Calculated properties

crystal  symmetry  case  experimental value  method  remark  electron affinity (EA) [eV]
calcite-type iron(III) borate (101̄4)  -  outermost layer O, subsurface FeBO, from the bulk band edges  -  r2SCAN+U  -  5.15
tetragonal double perovskite GaSr₂SbO₆ (100)  -  outermost layer 2 O, subsurface Sr₂GaSbO₂, from the bulk band edges  -  DFT (r2SCAN)  -  4.77
TlTmTe2  R-3m  (01-12) surface, ending in Te over TlTm, from the bulk band edges  -  hybrid DFT (HSE06)  4f levels left out  3.89
CdPb₂O₂Cl₂ (110)  C2/m  outermost layer Cl, subsurface PbO, from the bulk band edges  -  r2SCAN+rVV10  -  3.83
BiAs₃S₆ (101̄)  P2₁/m  outermost layer As, subsurface S, from the bulk band edges  -  r2SCAN+rVV10  -  4.24
K₂Mn(SO₄)₂·2H₂O (100)  P1̄  outermost layer O, subsurface O, O and H, from the bulk band edges  -  r2SCAN+U  -  1.11
AgAlO2  Pna21  (110) surface, ending in Ag over Ag and O, from the bulk band edges  -  DFT (r2SCAN)  -  4.28
NaCl-type strontium monoselenide (110)  -  outermost layer a half-occupied layer of SrSe, subsurface SrSe, from the bulk band edges  SrSe (Fm-3m): electron affinity = 1.77 eV (temperature dependence of conductivity and thermionic emission)  r2SCAN+rVV10  -  2.24
BaZnCO₃F₂ (101̄0)  P6₃/m  outermost layer a half-occupied layer of Ba, subsurface O, from the bulk band edges  -  DFT (r2SCAN)  -  0.46
4H-stannic sulfide (0001)  -  outermost layer S, subsurface Sn, from the bulk band edges  SnS2 (P-3m1): electron affinity = 4.24 eV  r2SCAN+rVV10  -  5.39
AlPSe₃S (001)  P1  outermost layer a half-occupied layer of P, subsurface 2 Se, from the bulk band edges  -  r2SCAN+rVV10  -  4.51
Cd₄MgTe₅ (112̄0)  R3m  outermost layer Cd4MgTe5, subsurface Cd4MgTe5, from the bulk band edges  -  r2SCAN+rVV10  -  4.19